- Mg₂Pb₅S₇ (C2/m), neutral sulfur vacancy (site 3 of 4), 42-site supercell: r²SCAN theoretical largest spacing between adjacent energy levels near the Fermi level 0.397 eV, theoretical highest occupied to lowest unoccupied eigenvalue gap 0.397 eV
- RbKCa₂Sb₂ (P4mm): HSEsol me* 0.23 m_e
- Cu₅AuSn₂ (Amm2), arsenic dopant on a tin site (site 2 of 2), 12.5% As-doped: r²SCAN electronic DOS in a window of about ±0.4 eV centered on the Fermi energy 0.255 states/eV per atom
- Ba₃Mg₂As₄(010) slab (C2/m), 9.1 Å thick film: HSEsol electron affinity χ 2.61 eV
- Mg₂Au₃Bi(101) slab (P4/mmm), 6.3 Å thick film: r²SCAN (remark: doubtful) electronic DOS in a window of about ±0.2 eV centered on the Fermi energy 0.388 states/eV per atom
- Y₃Pd₂ (R3̄): MS-PBEl electronic DOS in a window of about ±0.4 eV centered on the Fermi energy 0.976 states/eV per atom
- NiAg₆Zn (P4/mmm): r²SCAN E_form 0.10 eV/atom
- RuSe₂ (C2/m), 2D form, layer number N = 1: r2SCAN+D3(BJ) electron affinity χ 4.49 eV
- antiperovskite Ni₃ZnC, copper dopant on a zinc site, 1-in-8 replacement: GGA-PBEsol ΔE_sub 0.86 eV
- L12 MnPt₃ (Pm3̄m), lithium dopant on a platinum site, 1-in-24 replacement: GGA-PBEsol (remark: doubtful) ΔE_sub -0.14 eV
- Rb₅AgAs₂(112̄0) slab (R3̄m), 8.9 Å thick film: GGA-PBEsol (remark: doubtful) work function 2.51 eV
- ordered Hf₀.₅Zr₀.₅Zn₂ (F4̄3m), neutral zirconium vacancy, 24 atoms per supercell, pure elements as reference: PET-OMAD-S (machine-learned potential) formation energy 2.31 eV
- SrLa5Au6 (Cmmm), (010) surface, 7.9 Å film: GGA-PBEsol surface energy σ 0.87 J m-2
- Hf2S3Te (C2/m), sheet, 1 layer: r2SCAN+D3(BJ) ionization potential 5.23 eV
- LaPd (P2₁/m): BEEF-vdW theoretical bandgap 0.00 eV
- HfTaSe₃Te (P3m1): vdW-DF3-opt2 electronic DOS in a window of about ±0.4 eV centered on the Fermi energy 0.376 states/eV per atom
- Mn3Ge (Fm-3m): r2SCAN+rVV10 (remark: doubtful: the cells may be in different spin or electronic states, so their differences needn't come from the stated change) cell volume per atom 13.8 A^3/atom
- NbVMo₂B₄ (Amm2), carbon dopant on a boron site (site 1 of 3), 1-in-12 replacement: GGA-PBEsol ΔE_sub 1.85 eV
- Sr₃Mg₃Sn₂O (P1): GGA-PBEsol compression modulus 36 GPa
- Hf3SnSe8 (P2/m), sheet, 2 layers: r2SCAN+D3(BJ) ionization potential 6.06 eV
- Ba4PbAt4 (C2/m): r²SCAN (remark: doubtful) hole effective mass (harmonic mean over directions) 0.593 m_e
- Pt₂Ni₅(101) slab (I4/mmm), 7.9 Å thick film: r²SCAN (remark: doubtful: it includes the strain energy of another functional's geometry) surface energy σ 2.20 J m-2
- BaMgAsF (P4/nmm), silicon dopant on an arsenic site, 1-in-8 replacement: GGA-PBEsol (remark: doubtful) total spin magnetic moment of the cell 0.333 μ_B, max. atomic spin moment ms 0.101 μ_B
- Sc₄ZrAg₅(110) slab (P4/mmm), 9.5 Å thick film: DFT-LDA (remark: doubtful: it includes the strain energy of another functional's geometry) surface energy σ 1.50 J m-2
- Ba₂CaS₃(100) slab (Immm), 8.6 Å thick film: SCAN electron affinity χ 1.57 eV
- Y₃Zn (P4/mmm), cadmium dopant on a zinc site, 1-in-8 replacement: r²SCAN ΔE_sub 0.12 eV
- SiC₂N₄ (Pn3̄m), tungsten dopant on a silicon site, 1-in-8 replacement: GGA-PBEsol cell parameter a 6.731 angstrom, mean distance between the dopant and its 4 nearest neighbours 1.900 angstrom, per-atom volume change ΔV/V0 2.819 %
- InGaTe₃(010) slab (Cc), 19.2 Å thick film: HSE surface energy σ 0.25 J m-2
- Cr₂GaC(112̄0) slab (R3m), 8.5 Å thick film: PET-OMat-S (machine-learned potential) surface energy σ 2.31 J m-2
- HfZr₂Ti₂N₅ (I4mm), neutral titanium vacancy (site 1 of 2), 50 atoms per supercell, pure elements as reference: r²SCAN (remark: doubtful) formation energy 1.92 eV
- hcp Y (P6₃/mmc): HSE03 cell volume per atom 33.7 A^3/atom [experimental value: volume 33.79 Å³/atom (diffraction)]
- Y3Ag2Al7 (C2/m): HSE electronic DOS in a window of about ±0.4 eV centered on the Fermi energy 0.291 states/eV per atom